Simulation summary

r2SCAN+rVV10 predicts that hexagonal LaCuSb in P6_3/mmc has a density of states within about 0.2 eV of the Fermi level of 0.770 states/eV per atom. r2SCAN-L gives monoclinic MgCd3SeTe3 in Cm a hole mass (harmonic mean over directions) of 0.343 m_e. PET-OMat-S (machine-learned potential) gives orthorhombic KRb3Sr4Bi2As2 in Imm2 a volume of 44.6 Å³ per atom. WC predicts that orthorhombic MnCo4Tl2In in Pmmm has a net moment of 0.75 μB per atom. PBEsol gives trigonal Cs2LiIrCl6 in P-3m1 a volume of 26.5 Å³ per atom. TASK predicts that trigonal ScGe2InSe5 in P3m1 has a calculated band gap of 0.00 eV. AM05 predicts that tetragonal Mg3BeAs2O in P4/mmm has a volume of 18.6 Å³ per atom. PET-OMat-S (machine-learned potential) predicts that monoclinic Cu2TiSTe2 in C2/m has a lowest optical phonon at the zone centre (negative if imaginary) of 44.22 cm⁻¹, a mean lattice thermal conductivity at 300 K of 2.172 W/(m K) and a mean lattice thermal conductivity at 300 K with a single isotope of each element of 2.183 W/(m K). PBEsol gives rhombohedral K4SSe in R-3m an energy of formation of -1.08 eV per atom. GW (G₀W₀@HSE06) predicts that γ-magnesium orthogermanate has a calculated band gap of 6.69 eV. In experiments on Mg2GeO4 (spinel, Fd-3m), the optical gap is 5.1 eV (film, spectroscopic ellipsometry). optB86b-vdW predicts that tetragonal LuAu2In2 in I4/mmm (cell parameters taken from LaAu2In2) has a density of states within about 0.2 eV of the Fermi level of 0.475 states/eV per atom. HSE06 gives monoclinic ZrHf2S2Se4 in C2 a calculated smallest direct gap of 1.967 eV. PBEsol gives rhombohedral Ba2Cu3 in R-3m a lowest optical phonon at the zone centre (negative if imaginary) of 62.82 cm⁻¹, a resistivity from phonons at 300 K (along c) of 28.49 μΩ cm, an electron-phonon coupling constant λ of 0.318 and an electrons' mean free path at 300 K of 7.223 nm. r2SCAN50 predicts that orthorhombic CsRbNiO2 in Cmcm has a volume of 24.2 Å³ per atom. PET-OMat-S (machine-learned potential) predicts that Co3ZnAl2 in P4/mmm has an elastic constant C44 of 134.5 GPa, a Poisson's ratio (Hill average) of 0.248, a longitudinal speed of sound in a polycrystal of 6.616 km/s, a transverse speed of sound in a polycrystal of 3.828 km/s and an elastic Debye temperature of 557.7 K. PBEsol predicts that hexagonal La2AuCuGe2 in P-6m2 has a volume of 22.3 Å³ per atom. HSE06 predicts that tetragonal Ba2Cu2CoO2S2 in I4/mmm (at a pressure of 3 GPa) has a largest spin moment on one atom of 2.422 μB. In experiments on Ba2Cu2CoO2S2 (I4/mmm) at ambient pressure, the ordered moment is 4.5 μB (for Co, 5 K, powder neutron diffraction). HSE06 gives In5P3AsSb in R3m a calculated band gap of 0.00 eV. rev-vdW-DF2 predicts that monoclinic Au2CaSiSe2Te2 in C2 (remark: doubtful: the cell's symmetry or starting geometry may have kept it from a lower structure) has a volume of 26.8 Å³ per atom. HSE06 predicts that rhombohedral ScTiP2 in R-3m (at a pressure of 20 GPa) has a density of states within about 0.2 eV of the Fermi level of 0.362 states/eV per atom and a mean Fermi velocity of 6.153 10⁵ m/s. SevenNet-l3i5 (machine-learned potential) predicts that tetragonal Li2Cu in I4/mmm has a volume of 16.0 Å³ per atom. PBEsol predicts that hexagonal lithium iodide in P6_3/mmc (remark: without LO-TO splitting) has a top optical phonon of 263 cm⁻¹. Experimentally, LiI (Fm-3m) has a highest zone-centre phonon of 144 cm⁻¹ (film, far-infrared transmission). PBEsol gives trigonal Cs2PbMnBr6 in P-3m1 a calculated band gap of 1.90 eV. CHGNet 0.3.0 (machine-learned potential) predicts that hcp gold in P6_3/mmc has a volume of 18.1 Å³ per atom. In experiments on Au (P63/mmc), the volume is 17.77 Å³/atom (diffraction).